DFT results

According to DFT-PBE, monoclinic TaTiGeSi3 [C2, no. 5] has a V/N of 15 Å³/atom.
At the MACE-MPA-0 (machine-learned potential) level, monoclinic GaAlIn4Li8As2 [C2/m, no. 12] shows a V/N of 18 Å³/atom.
According to DFT-PBE, monoclinic Zr3TiGaAl3 intermetallic [Pm, no. 6] has a V/N of 18 Å³/atom.
According to PET-MAD-S 1.6 (machine-learned potential), CaAl2C2 [P2/m] has a V/N of 15 Å³/atom.
At the PET-OMat-S (machine-learned potential) level, Co2Pd [I4/mmm] shows a V/N of 12 Å³/atom.
According to DFT-PBE, monoclinic Al12P9SbAs2 [Cm, no. 8] has a V/N of 22 Å³/atom.
According to DFT-PBEsol, orthorhombic zirconium copper palladium silicide (Zr3Cu2Pd2Si2) [Amm2, no. 38] has a V/N of 16 Å³/atom.
At the PET-MAD-S 1.6 (machine-learned potential) level, trigonal copper zirconium phosphide (Cu2ZrP2) [P-3m1, no. 164] shows a V/N of 15 Å³/atom.
According to DFT-PBEsol, Na3LiNb4O12 [C2] has a V/N of 13 Å³/atom.
At the DFT (LDA) level, trigonal Sn5SiGe6 [P31m, no. 157] shows a V/N of 27 Å³/atom.
According to MACE-MPA-0 (machine-learned potential), monoclinic lithium gallium aluminum oxide (Li3GaAl2O6) [C2/m, no. 12] has a V/N of 9 Å³/atom.
At the PET-OMAD-S (machine-learned potential) level, cubic titanium monosilicide [Fm-3m, no. 225] shows a V/N of 16 Å³/atom.
According to DFT (r2SCAN), monoclinic Sn2GeSiO8 [P2/m, no. 10] has a V/N of 10 Å³/atom.
At the SevenNet-0 (machine-learned potential) level, tetragonal hafnium zirconate [I4_1/a, no. 88] shows a V/N of 12 Å³/atom.
At the PBE+D3(BJ) level, tetragonal Zn2SSe [P-4m2, no. 115] shows a V/N of 21 Å³/atom.
According to PET-OMAD-S (machine-learned potential), cubic ZrSi2N4 [Fd-3m, no. 227] has a V/N of 10 Å³/atom.
According to DFT-PBE, monoclinic LiNa3H8O4Cl4 [C2/m, no. 12] has a V/N of 14 Å³/atom.
According to DFT-PBE, NaLiTaNbO6 [R3] has a V/N of 13 Å³/atom.
At the DFT-PBE level, ceria (CeO2) [Fm-3m] shows a V/N of 14 Å³/atom. Measurements on it find a volume of 13.18 Å³/atom (298 K, diffraction).
According to DFT-PBEsol, monoclinic Nb3Ti2HfC5N [Cm, no. 8] has a V/N of 11 Å³/atom.
At the PET-MAD-S 1.6 (machine-learned potential) level, monoclinic indium gallium aluminum arsenide (InGa2Al2As5) [Cm, no. 8] shows a V/N of 24 Å³/atom.
According to PET-OMAD-S (machine-learned potential), tetragonal silver gallium disulfide has a V/N of 21 Å³/atom. As measured, AgGaS2 (I-42d) has a volume of 21.30 Å³/atom (diffraction).
According to DFT-PBE, tetragonal RuPt4 intermetallic [I4/mmm, no. 139] has a V/N of 15 Å³/atom.
At the PET-OMAD-S (machine-learned potential) level, tetragonal rhenium molybdenum oxide (ReMoO6) [P4/mmm, no. 123] shows a V/N of 13 Å³/atom.